Calculated properties

Al3InP2Sb2 [P3m1], neutral Sb-on-In antisite defect, cell size N_atoms = 32 by HSE -> theoretical largest eigenvalue gap in the neighborhood of the Fermi level 0.386 eV, theoretical HOMO-LUMO gap 0.386 eV
Cs2PuO2Cl4 [C2/m] by HSE (remark: doubtful) -> theoretical largest eigenvalue gap in the neighborhood of the Fermi level 2.965 eV
PRbS3 [Immm], Sb incorporated on the P sublattice, 1 in every 8 substituted by PBE0 -> theoretical largest eigenvalue gap in the neighborhood of the Fermi level 3.414 eV, theoretical HOMO-LUMO gap 3.414 eV
Mg2AgGaS4 [I-42m], Cl substituting for S, 1 in 16 by HSE -> theoretical largest eigenvalue gap in the neighborhood of the Fermi level 1.834 eV, theoretical HOMO-LUMO gap 0.854 eV, total spin magnetic moment of the cell 0.999 μB, largest local magnetic moment (spin contribution) 0.328 μB
Cd4SeTe4Zn [I-4m2], Al incorporated on the Cd sublattice (next to 4 Te), 1 in every 20 substituted by HSE -> theoretical largest eigenvalue gap in the neighborhood of the Fermi level 1.407 eV, theoretical HOMO-LUMO gap 0.000 eV
Cd8S3Se3Te2 [Pm] by DD-PBE0 -> theoretical largest eigenvalue gap in the neighborhood of the Fermi level 1.310 eV, theoretical HOMO-LUMO gap 1.310 eV
Cd3Hg3S5Te [P3m1] by HSE (remark: doubtful: the run may have ended in a false, metastable or unconverged electronic or spin state) -> theoretical largest eigenvalue gap in the neighborhood of the Fermi level 0.242 eV, theoretical HOMO-LUMO gap 0.242 eV
MoO4Zn [C2/m], neutral Zn monovacancy (site 2 of 2), cell size N_atoms = 24 by DD-RSH-CAM -> theoretical largest eigenvalue gap in the neighborhood of the Fermi level 5.648 eV, theoretical HOMO-LUMO gap 5.648 eV; vs observed: undoped MoO4Zn (wolframite, P2/c): band gap = 3.22 eV
In5P3S3 [Pm], Tl incorporated on the In sublattice (next to 1 P and 3 S), 1 in every 15 substituted by r2SCANh -> theoretical largest eigenvalue gap in the neighborhood of the Fermi level 1.606 eV, theoretical HOMO-LUMO gap 1.606 eV
GaInTe2, neutral In-on-Ga antisite defect in a sheet, cell size N_atoms = 36 by HSE -> theoretical largest eigenvalue gap in the neighborhood of the Fermi level 2.098 eV, theoretical HOMO-LUMO gap 2.098 eV
F3Sn [Fm-3m], Al incorporated on the Sn sublattice (site 2 of 2), 1 in every 8 substituted by HSE (remark: doubtful) -> theoretical largest eigenvalue gap in the neighborhood of the Fermi level 1.591 eV, total spin magnetic moment of the cell 1 μB, largest local magnetic moment (spin contribution) 0.449 μB
hexagonal H3LaO3, neutral Li interstitial, cell size N_atoms = 28 by HSE -> theoretical largest eigenvalue gap in the neighborhood of the Fermi level 3.951 eV, theoretical HOMO-LUMO gap 0.894 eV, total spin magnetic moment of the cell 1 μB, largest local magnetic moment (spin contribution) 0.025 μB
Al7As5P2 [Cm] by r²SCAN -> theoretical largest eigenvalue gap in the neighborhood of the Fermi level 1.788 eV, theoretical HOMO-LUMO gap 1.788 eV
BiF6In [R-3], neutral Bi-on-In antisite defect, cell size N_atoms = 32 by HSE -> theoretical largest eigenvalue gap in the neighborhood of the Fermi level 5.154 eV, theoretical HOMO-LUMO gap 5.154 eV
delafossite AgAlO2 [R-3m], Cr incorporated on the Ag sublattice, 7.69% Cr-doped by HSE -> theoretical largest eigenvalue gap in the neighborhood of the Fermi level 1.253 eV, theoretical HOMO-LUMO gap 1.253 eV, total spin magnetic moment of the cell 5 μB, largest local magnetic moment (spin contribution) 4.002 μB; vs observed: undoped AgAlO2 (R-3m): optical gap = 3.6 eV (powder, diffuse reflectance)
CaAl2B2O7 [R32], Ge substituting for Al, 1 in 8 by HSE -> theoretical largest eigenvalue gap in the neighborhood of the Fermi level 4.091 eV, theoretical HOMO-LUMO gap 1.461 eV, total spin magnetic moment of the cell 1 μB, largest local magnetic moment (spin contribution) 0.178 μB
Cu2HgS4Si [Pmn2_1], Mn incorporated on the Hg sublattice, 1 in every 4 substituted by BEEF-vdW -> theoretical largest eigenvalue gap in the neighborhood of the Fermi level 0.778 eV, theoretical HOMO-LUMO gap 0.778 eV
CaLa2O4 [Fd-3m], S incorporated on the O sublattice, 1 in every 32 substituted by HSE -> theoretical largest eigenvalue gap in the neighborhood of the Fermi level 4.545 eV, theoretical HOMO-LUMO gap 4.545 eV
F6InNaTi [P312] by HSE -> theoretical largest eigenvalue gap in the neighborhood of the Fermi level 3.541 eV, theoretical HOMO-LUMO gap 3.541 eV
Cs3F3O3Te [R3] by r²SCAN -> theoretical largest eigenvalue gap in the neighborhood of the Fermi level 3.648 eV, theoretical HOMO-LUMO gap 3.648 eV
Ag3AsS4 [Pmn2_1], Bi incorporated on the Ag sublattice (site 1 of 2), 1 in every 12 substituted by vdW-DF3-opt2 -> theoretical largest eigenvalue gap in the neighborhood of the Fermi level 0.820 eV, theoretical HOMO-LUMO gap 0.820 eV
CdHgMgTe3 [P3m1], Li incorporated on the Hg sublattice (site 2 of 2), 1 in every 6 substituted by r²SCAN (remark: doubtful) -> theoretical largest eigenvalue gap in the neighborhood of the Fermi level 0.797 eV
In2S3 [R-3c], Ge substituting for S, 1 in 18 by r²SCAN -> theoretical largest eigenvalue gap in the neighborhood of the Fermi level 0.466 eV; vs observed: undoped In2S3 (I41/amd): band gap = 2.12 eV (powder, optical characterisation)
AgO3Ta [R-3c], Nb incorporated on the Ta sublattice, 1 in every 8 substituted by DD-PBE0 -> theoretical largest eigenvalue gap in the neighborhood of the Fermi level 2.953 eV, theoretical HOMO-LUMO gap 2.953 eV
SiC [P3m1] by evGW@r2SCAN -> theoretical largest eigenvalue gap in the neighborhood of the Fermi level 2.721 eV, theoretical HOMO-LUMO gap 2.721 eV; vs observed: SiC (2H, P63mc): band gap = 3.33 eV (indirect, exciton gap)
InAl2As2Sb [Pm], Sn substituting for In (next to 3 As and 1 Sb), 1 in 4 by r²SCAN -> theoretical largest eigenvalue gap in the neighborhood of the Fermi level 0.302 eV, theoretical HOMO-LUMO gap 0.000 eV
scheelite-type O4VY, Ge incorporated on the vanadium sublattice, 25% Ge-doped by HSE -> theoretical largest eigenvalue gap in the neighborhood of the Fermi level 3.879 eV, theoretical HOMO-LUMO gap 0.000 eV, total spin magnetic moment of the cell 1 μB, largest local magnetic moment (spin contribution) 0.184 μB; vs observed: undoped O4VY (I41/amd): band gap = 3.8 eV
CdI2-type S2Si [P-3m1] by HSE06+D3(BJ) -> theoretical largest eigenvalue gap in the neighborhood of the Fermi level 2.218 eV, theoretical HOMO-LUMO gap 2.218 eV
GaIn7Se6Te2 [Pm] by HSE06+D3(BJ) -> theoretical largest eigenvalue gap in the neighborhood of the Fermi level 0.902 eV, theoretical HOMO-LUMO gap 0.902 eV
Na2O6SiTe [R3], Cl incorporated on the O sublattice (4-fold site), 1 in every 24 substituted by r2SCAN0 -> theoretical largest eigenvalue gap in the neighborhood of the Fermi level 2.587 eV, theoretical HOMO-LUMO gap 2.283 eV, total spin magnetic moment of the cell 1 μB, largest local magnetic moment (spin contribution) 0.161 μB
SSeTe2Zn4 [Pmm2], neutral Te-on-Zn antisite defect (next to 2 Se and 2 Te), cell size N_atoms = 32 by HSE -> theoretical largest eigenvalue gap in the neighborhood of the Fermi level 0.673 eV, theoretical HOMO-LUMO gap 0.673 eV, total spin magnetic moment of the cell 2 μB, largest local magnetic moment (spin contribution) 0.643 μB
Sr3CaS4 [Cmmm], Te substituting for S (next to 1 Ca and 5 Sr), 1 in 16 by r²SCAN -> theoretical largest eigenvalue gap in the neighborhood of the Fermi level 2.676 eV, theoretical HOMO-LUMO gap 2.676 eV